First-principles data

[MS0] Ti₆P in #162: volume = 17.8 Å^3/atom
[r2SCAN] BeZnSe2 in Cm: ΔH_f = -0.87 eV/atom
[HSE06] In₄BP₃Sb₂ in #8: volume = 25.5 Å^3/atom
[LDA] Cs₅RbCl₂Br₄ in #12 (remark: doubtful: it includes the strain energy of another functional's geometry): ΔH_f = -2.02 eV/atom
[rSCAN] Ba₃InO in #221, +1% equibiaxial strain in (001): mean density of states in a window of roughly ±0.2 eV centred on E_F = 0.944 states/eV per atom
[PBEsol] ZnAl₂SnP₄ in #121: single-crystal elastic constant C13 = 60.48 GPa, single-crystal elastic constant C33 = 117.0 GPa, single-crystal elastic constant C44 = 55.89 GPa, Poisson's ratio (Hill) = 0.273, longitudinal wave velocity of the polycrystalline aggregate = 6.239 km s⁻¹, polycrystalline transverse sound velocity = 3.489 km s⁻¹
[PBEsol] MgZnTe2 in P-4m2, -1.5% biaxial strain in the (001) plane (remark: without LO-TO splitting): highest optical phonon frequency at Γ = 306 cm⁻¹
[LAK] LaIrZn in #187: mean density of states in a window of roughly ±0.2 eV centred on E_F = 0.456 states/eV per atom, ⟨v_F⟩ = 4.444 10⁵ m/s
[DD-RSH-CAM] Ba₂BeN₂ in #139: calculated minimum direct band gap = 2.139 eV
[HSE06+D3(BJ)] ZnN₆ in #14, -0.75% axial strain in the [010] direction: calculated E_g = 5.00 eV
[optPBE-vdW] VCu₃ in #225: ΔH_f = 0.17 eV/atom
[r²SCAN+D3(BJ)-ATM] Li2TiN2 in P-3m1, +2.4% uniaxial strain along [1-100] (remark: without LO-TO splitting): highest optical phonon frequency at Γ = 693 cm⁻¹
[PBEsol] Ba2AgAs in Fm-3m: ΔH_f = -0.72 eV/atom
[MACE-MPA-0 (machine-learned potential)] MnAgAu2S4 in I-42m (remark: doubtful: the cell and its end members may not have kept one structure): ΔH_mix relative to MnAg₃S₄ (I-42m) and MnAu₃S₄ (I-42m) = -6.586 meV atom⁻¹
[MACE-MPA-0 (machine-learned potential)] TaPtCu in #187: ΔH_f = -0.39 eV/atom
[PBEsol] BaMgNa₂V₂O₈ in #147 (remark: without LO-TO splitting): highest optical phonon frequency at Γ = 902 cm⁻¹
[PBEsol] Na₂BeGeSe₃S in #1: lowest zone-center optical phonon frequency (negative if imaginary) = 61.88 cm⁻¹, mean clamped-ion dielectric constant = 5.800, mean long-wavelength refractive index = 2.408
[r2SCAN] Y₃Al₄Ge₂ in #189: mean density of states in a window of roughly ±0.2 eV centred on E_F = 0.410 states/eV per atom
[HSE03] AlIn₂Se₂S₂ in #12: mean density of states in a window of roughly ±0.2 eV centred on E_F = 0.212 states/eV per atom
[MACE-MPA-0 (machine-learned potential)] Ca4Sc6O13 in I-43m (remark: without LO-TO splitting): highest optical phonon frequency at Γ = 626 cm⁻¹
[r2SCAN] HfZr₄Au in #123: mean density of states in a window of roughly ±0.4 eV centred on E_F = 1.058 states/eV per atom, frequency of the highest optical mode at Γ in the computed cell = 204.8 cm⁻¹
[PBEsol] B19 VPt (remark: without LO-TO splitting): highest optical phonon frequency at Γ = 267 cm⁻¹
[r2SCAN] Ba₄N₂HI in #166, +0.75% axial strain in the [0001] direction: E_strain = 0.251 meV atom⁻¹, σ_uniaxial (tensile > 0) = 0.385 GPa
[PBEsol] Hf₃Co₃Ni₃In₂Ga in #44: ΔH_f = -0.40 eV/atom
[HSE06] Mo4GeSn3 in P-6m2: lowest zone-center optical phonon frequency (negative if imaginary) = 75.34 cm⁻¹
[HSE06] Heusler Co₂FeSi, -2.4% axial strain in the [001] direction: mean density of states in a window of roughly ±0.2 eV centred on E_F = 0.114 states/eV per atom, DOS spin polarization near E_F = 100 %, largest single-site spin moment (m_max) = 3.306 Bohr magnetons, E_strain = 5.541 meV atom⁻¹, σ_uniaxial (tensile > 0) = -6.354 GPa; vs expt.: unstrained Co2FeSi (L2_1 full Heusler, Fm-3m): ordered moment 2.6 μB (for Fe, 300 K, XMCD at L2)
[optB88-vdW] Au2Ag3 in R-3m: volume = 17.9 Å^3/atom
[PBEsol] La4O4BrClI2 in I4mm (remark: doubtful: it relaxed to a cell whose proportions differ from the given one's by over 8%): calculated E_g = 3.29 eV
[PBEsol] TaV5 in P-3m1: lowest zone-center optical phonon frequency (negative if imaginary) = 126.9 cm⁻¹
[HSE06] BaAsPN₄ in #9: calculated minimum direct band gap = 4.024 eV
[PBEsol] ScAl5N6 in P31m (remark: without LO-TO splitting): highest optical phonon frequency at Γ = 751 cm⁻¹
[r2SCAN] RbZn4P3 in R-3m: volume = 20.6 Å^3/atom; vs expt.: RbZn4P3 (P4/mmm): volume 20.74 Å³/atom (200 K, diffraction)